Ge4Mg3Zn5 (No. 215) by r²SCAN -> mean atomic volume 18.8 Å³ per atom
CoNiS2 (No. 115), uniaxial [100] strain of +1.5% by r2SCAN+rVV10 -> mean atomic volume 16.3 Å³ per atom
face-centered tetragonal In, biaxial ε_∥ = -1.5%, (100) plane by OFR2 -> mean atomic volume 25.3 Å³ per atom; vs experiment: unstrained In (I4/mmm): volume 26.14 Å³/atom (diffraction)
Ba4ZnBi5 (C2/m) by PET-MAD-S 1.6 (machine-learned potential) -> mean atomic volume 38.0 Å³ per atom
Ca4Au4BiSb3 (P-43m) by HSE -> mean atomic volume 26.3 Å³ per atom
thortveitite-type In2O7Si2 by GGA-PBEsol -> mean atomic volume 12.1 Å³ per atom; vs experiment: volume 11.89 Å³/atom (300 K, diffraction)
CuInPt2 (No. 139) by r2SCAN+SOC -> mean atomic volume 15.4 Å³ per atom
Au3Hf2Rh (No. 99), uniaxial [110] strain of +1% by HSE -> mean atomic volume 17.9 Å³ per atom
KRbSe2Zn (No. 46) by GGA-PBEsol -> mean atomic volume 30.1 Å³ per atom
GeNi2Sc2 (No. 71) by GGA-PBEsol -> mean atomic volume 15.3 Å³ per atom
Al2GaSb3 (No. 157) by GGA-PBEsol -> mean atomic volume 28.9 Å³ per atom
O2P2Se (No. 139) by GGA-PBEsol -> mean atomic volume 12.2 Å³ per atom
LaPtAs (Cmcm) by r²SCAN -> mean atomic volume 22.6 Å³ per atom
Ga3MoSc2 (No. 166) by r²SCAN -> mean atomic volume 17.5 Å³ per atom
Ag2CuIn (I4/mmm) by GGA-PBEsol -> mean atomic volume 16.4 Å³ per atom
AlB2Ga2N5 (No. 160) by LAK -> mean atomic volume 9.2 Å³ per atom
Cd2SSe (No. 115), superlattice with a 2 + 2 repeat by AM05 -> mean atomic volume 26.8 Å³ per atom
Bi3SbO8 (P-1) by MACE-MPA-0 (machine-learned potential) -> mean atomic volume 15.0 Å³ per atom
KLiNaSe4V (No. 82) by LDA -> mean atomic volume 25.1 Å³ per atom
NbO8Sc2Ta (No. 2) by vdW-DF3-opt1 -> mean atomic volume 11.8 Å³ per atom
GeSi (No. 44) by PET-OMAD-S (machine-learned potential) -> mean atomic volume 21.2 Å³ per atom
V6Mo3ZnRu2 (Immm) by HSE03 -> mean atomic volume 13.7 Å³ per atom
Ba2La2TeS3 (Cm) by PET-OMAD-S (machine-learned potential) -> mean atomic volume 29.6 Å³ per atom
BGa2N2P (No. 44), uniaxial [001] strain of +2% by r²SCAN -> mean atomic volume 11.7 Å³ per atom
Cs2CaMgAs2 (P-4m2) by r²SCAN -> mean atomic volume 34.0 Å³ per atom
TiSi3C4 (Pmm2), +1% biaxial strain in the (001) plane by r2SCAN+D3(BJ)-ATM -> mean atomic volume 11.1 Å³ per atom
Pb6SSe4Te (No. 156) by HSE -> mean atomic volume 29.7 Å³ per atom
As2Mo (No. 12) by r²SCAN -> mean atomic volume 17.0 Å³ per atom; vs experiment: As2Mo (C2): volume 16.77 Å³/atom (diffraction)
Ag2C3CuN3S3 (No. 8), biaxial ε_∥ = +2.4%, (001) plane by BEEF-vdW -> mean atomic volume 22.9 Å³ per atom
AsLa2O2 (No. 139) by LDA -> mean atomic volume 20.3 Å³ per atom
rutile HfO2 (No. 136), biaxial ε_∥ = +2%, (001) plane by r²SCAN -> mean atomic volume 12.7 Å³ per atom; vs experiment: unstrained HfO2 (P21/c): volume 11.53 Å³/atom (diffraction)
S3SiTl (No. 162), biaxial ε_∥ = +0.5%, (0001) plane by rVV10 -> mean atomic volume 23.6 Å³ per atom